Q: What does PET-MAD-S 1.6 (machine-learned potential) give for NbB2 [P6/mmm] (same cell size and shape as VB2)?
A: The Hill shear modulus is 330.3 GPa, the Young's modulus (Voigt–Reuss–Hill average) is 824.3 GPa, the elastic modulus C11 is 904.0 GPa, the elastic modulus C12 is 321.6 GPa, the elastic modulus C13 is 394.6 GPa and the elastic modulus C33 is 876.5 GPa.
Experimentally, unstrained NbB2 (hexagonal, P6/mmm) has a Young's modulus of 650 GPa.

Q: What does rev-vdW-DF2 give for PbZrO3 [P4mm]?
A: The average volume per atom is 15 Å3/atom.
Experimentally, PbZrO3 (Pbam) has a volume of 14.25 Å³/atom (300 K, diffraction).

Q: What does DFT-r2SCAN give for Sr2OSe [R-3m] (same cell size and shape as Sr2OTe)?
A: The hole effective mass (harmonic mean over directions) is 0.611 m0.

Task: estimate the SevenNet-0 (machine-learned potential) result for HfTi2N3 [I4/mmm].
Answer: softest optical mode frequency at q = 0 (negative if unstable) 106.2 cm⁻¹